Calculated properties

CaF2-type platinum dialuminide
functional: PET-OMAD-S (machine-learned potential)
K$_{0}$: 133 GPa

TaRhAl2 (P4/mmm)
functional: r2SCAN meta-GGA
K$_{0}$: 184 GPa

beryllium (P6$_{3}$/mmc, no. 194)
functional: PET-OMAD-S (machine-learned potential)
K$_{0}$: 119 GPa
experiment: bulk modulus = 115 GPa (hcp)

Al1 Ru1 Ti1 W1 (F$\bar{4}$3m, no. 216)
functional: DFT (PBEsol)
K$_{0}$: 211 GPa

In2AlP2Sb (I-4m2)
functional: DFT (PBEsol)
K$_{0}$: 62 GPa

cubic zinc telluride
functional: DFT (PBEsol)
K$_{0}$: 52 GPa
experiment: bulk modulus = 51 GPa

Ag3 Cu1 I4 (P$\bar{4}$3m, no. 215)
functional: PET-OMAD-S (machine-learned potential)
K$_{0}$: 36 GPa

alpha-cristobalite germania (P4$_{1}$2$_{1}$2, no. 92)
functional: PET-OMAD-S (machine-learned potential)
K$_{0}$: 19 GPa
experiment: GeO2 (rutile structure, P42/mnm): bulk modulus = 257.6 GPa (298 K, adiabatic)

Al1 In3 P4 (P3m1, no. 156)
functional: DFT (PBEsol)
K$_{0}$: 71 GPa

A15 V$_{3}$Au
functional: DFT (PBEsol)
K$_{0}$: 211 GPa

AlAg (P4/mmm)
functional: DFT (PBEsol)
K$_{0}$: 104 GPa

A15 V$_{3}$Sn
functional: PET-OMAD-S (machine-learned potential)
K$_{0}$: 164 GPa